Simulation summary

[r2SCAN+rVV10] orthorhombic HgCdS2 (space group Ibam, orthorhombic): static permittivity = 9.9
[r2SCAN+rVV10] orthorhombic BaSiN2 (space group Cmce, orthorhombic): density = 5.33 g/cm³, energy above competing phases = -134 meV/atom, cohesive energy = 5.61 eV/atom
[r²SCAN] hexagonal TiFeGe (space group P-62m, hexagonal): largest atomic moment = 2.29 μB, magnetisation = 0.00 T, size of the spin polarisation at Fermi level = 0.0 %, lead of parallel spins over the best other order = -92 meV per magnetic atom
[DD-r2SCANH with spin-orbit coupling] Sr2TiO4 (space group P4/mmm): calculated band gap = 4.24 eV [expt.: Sr2TiO4 (I4/mmm): band gap 3.25 eV (powder, photoelectrochemical photocurrent spectrum)]